When tetragonal perovskite lead titanate (+2.4% (100) biaxial strain) is calculated with PW91, the calculated band gap is 1.99 eV.
When CoNi3Si4 (Pmc21) is calculated with DFT (PBEsol), the calculated band gap is 0.00 eV.
When hexagonal Au3Cu3Sn2 intermetallic (P-6m2, hexagonal) (+1% (0001) biaxial strain) is calculated with DFT-LDA, the calculated band gap is 0.00 eV.
We ran DFT-LDA on rhombohedral ordered Ga0.5Al1.5O3 (R3, rhombohedral) and found that its calculated band gap is 4.94 eV. In the lab, Ga0.5Al1.5O3 (alloy, R-3c) shows a band gap of 7.88 eV (film, XPS energy-loss onset).
We ran DFT (PBE) on RhAl3 (Pm-3m) (-2% uniaxial strain along [111]) and found that its calculated band gap is 0.00 eV.
We ran DFT (PBEsol) on tetragonal Ga2AsBi (P-4m2, tetragonal) (-2.25% (110) biaxial strain) and found that its calculated band gap is 0.00 eV.
When monoclinic ordered Sn0.0625Si0.25Ge0.6875 (Pm, monoclinic) (+1% (010) biaxial strain) is calculated with DFT (PBEsol), the calculated band gap is 0.00 eV.
We ran HSE06@PBE on HfZr2GeO8 (I-4) and found that its calculated band gap is 6.24 eV.
We ran rSCAN on orthorhombic chromium vanadate (Cmmm, orthorhombic) (relaxed from P2/m) and found that its calculated band gap is 0.00 eV. When CrVO4 (Cmcm) is measured, the optical gap is 2.62 eV (from a Tauc plot for direct transitions, at room temperature, by optical absorption, on a pressed polycrystalline pellet).
We ran PBE0@PBE on YAlSe3 (P63/mmc) and found that its calculated band gap is 1.66 eV.
We ran BLYP on ferroelectric orthorhombic zirconia (+1.6% axial strain along [001] at fixed cross-section) and found that its calculated band gap is 3.84 eV. Measurements on unstrained ZrO2 (P21/c) find a band gap of 5.5 eV.
We ran r2SCAN meta-GGA on hexagonal close-packed ruthenium (-3.6% (11-20) biaxial strain, out-of-plane dimension fixed) and found that its calculated band gap is 0.00 eV. As measured, unstrained Ru (hexagonal, P63/mmc) has a band gap of 0 eV (a metal, no gap).
We ran DFT-LDA on an atomically thin sheet of tin monosulfide and found that its calculated band gap is 1.08 eV.
We ran HSE06@PBE on rhombohedral CaMgOS (R3m, rhombohedral) and found that its calculated band gap is 3.29 eV.
When wurtzite ZnO (P63mc) is calculated with HSE06@PBE, the calculated band gap is 2.51 eV. In experiments on it, the band gap is 3.37 eV (300 K).
When tetragonal ordered Mg0.5Zn0.5O (P-4m2, tetragonal) (-2% (001) biaxial strain) is calculated with SCAN, the calculated band gap is 2.47 eV. In experiments on Mg0.5Zn0.5O (alloy), the band gap is 4.5 eV (film, metastable solid solution).